ZrTe2 (P-3m1), substitutional Br on the Te site, doped with 25% bromine and biaxially strained by -0.75% in the (0001) plane by GGA-PBEsol => near-Fermi-level density of states (DOS, window half-width ≈ 0.4 eV) 0.479 states/eV per atom
Ti6Ir7Al16 (Fm-3m) by GGA-PBE => unit-cell parameter a 12.15 angstrom
YSn3 (Pm-3m), (111) surface, 10.6 Å film by GGA-PBE (remark: doubtful: it includes the strain energy of another functional's geometry) => specific surface energy 0.3 J m-2
BiSb3Te6 (Cm) by PW91 => computed energy band gap 0.0 eV; vs experiment: BiSb3Te6 (alloy, R-3m): band gap = 0.17 eV (FTIR absorption edge)
cubic diamond (C), neutral native C interstitial, 54-atom supercell by r²SCAN => cell spin magnetic moment 2 Bohr magnetons
Ge by GGA-PBEsol => average volume per atom 23 A^3/atom; vs experiment: volume = 22.64 Å³/atom (298 K, diffraction)
ordered Hf0.5Ti0.5C (R-3m) by GGA-PBE => near-Fermi-level density of states (DOS, window half-width ≈ 0.4 eV) 0.155 states/eV per atom
ZnCd3Sn2O8 (Pm) by GGA-PBEsol => average volume per atom 12 A^3/atom
InGa5As6 (P3m1) by HSE => computed widest band gap in the vicinity of the Fermi level 0.878 eV, computed E_gap (HOMO-LUMO) 0.878 eV
Nb3MoCN2 (I4mm), (100) facet, 6.5-Å-thick slab by r²SCAN (remark: doubtful) => near-Fermi-level density of states (DOS, window half-width ≈ 0.2 eV) 0.542 states/eV per atom
Cs2AgInCl6 double perovskite (Fm-3m), Se substituting for Cl, 8.33% Se by GGA-PBE => unit-cell parameter a 10.70 angstrom, average nearest-neighbor distance at the 2-coordinate dopant site 2.642 angstrom, ΔV_atom/V_atom 1.459 %
L12 Pd3Fe (Pm-3m), (111) facet, 11.2-Å-thick slab by GGA-PBE => near-Fermi-level density of states (DOS, window half-width ≈ 0.2 eV) 0.960 states/eV per atom, spin polarisation in the vicinity of the Fermi level -52.82 %, largest local magnetic moment (spin contribution) 3.301 Bohr magnetons